DFT results

| Compound | Symmetry | System | Method | Volume [Å³/atom] | measured |
|---|---|---|---|---|---|
| orthorhombic ZrTi<sub>3</sub>Si<sub>4</sub> | Pmmm | - | PET-OMAD-S (machine-learned potential) | 15.0 | - |
| NbTi3O8 | P2/m | - | PET-OMAD-S (machine-learned potential) | 10.7 | - |
| ErFe6Ga6 | Immm | - | DFT-PBE | 14.2 | - |
| tetragonal Cu<sub>3</sub>Ni | I4/mmm | - | DFT-PBEsol | 11.1 | - |
| cubic YLu<sub>3</sub>Ni<sub>4</sub>Sb<sub>4</sub> | P-43m | at 3 GPa | MACE-MPA-0 (machine-learned potential) | 20.2 | - |
| tetragonal PbSrNb<sub>2</sub>O<sub>6</sub> | P4/mmm | -2.4% biaxial strain in the (001) plane | DFT-r2SCAN | 12.9 | - |
| monoclinic CuFeV<sub>2</sub>O<sub>7</sub> | C2 | +1.6% biaxial strain in the (010) plane | DFT-PBEsol | 11.8 | - |
| PdAuAg6 | P4/mmm | -3% uniaxial strain along [001] | EAM (force field) | 16.5 | - |
| SrTiO3 | Imma | - | rev-vdW-DF2 | 12.1 | SrTiO3 (Pm-3m): volume = 11.85 Å³/atom (diffraction) |
| rhombohedral Cs<sub>4</sub>MnAs<sub>2</sub>Cl<sub>12</sub> | R-3m | - | DFT-PBEsol | 28.6 | - |
| trigonal Ta<sub>3</sub>NbV<sub>2</sub>N<sub>6</sub> | P321 | +0.8% biaxial strain in the (0001) plane | DFT-PBEsol | 10.7 | - |
| rhombohedral ZrWN<sub>2</sub> | R-3m | - | DFT-PBE | 11.1 | - |